We ran DFT (r2SCAN) on CePt (space group Cmcm) (+3.6% uniaxial strain along [100], other dimensions held) and found that its net magnetic moment is 0.5 μB per atom.
We ran DFT (r2SCAN) on NaMnAs (sodium manganese arsenide) (space group P4/nmm, no. 129) (at 4.5 GPa) (remark: doubtful: it relaxed to a cell whose proportions differ from the given one's by over 8%) and found that its elastic constant C13 is 27.56 GPa, its elastic constant C33 is 90.53 GPa, its elastic constant C44 is 21.22 GPa, its largest spin moment on one atom is 3.986 μB, its Poisson's ratio (Hill average) is 0.254 and its longitudinal speed of sound in a polycrystal is 4.365 km/s. In the lab, NaMnAs (tetragonal Cu2Sb-type, P4/nmm) at ambient pressure shows an ordered moment of 4 μB (powder, for Mn, neutron diffraction).
We ran vdW-DF3-opt2 on RuCoNi2Si8 (ruthenium cobalt nickel silicide) (space group R-3m, no. 166) (at 12 GPa) and found that its calculated band gap is 0.0 eV.
We ran r2SCAN+rVV10 on C12H4I4O2S4 (space group P-1, no. 2) (+1% biaxial strain in the (100) plane, other dimensions held) and found that its calculated band gap is 0.0 eV.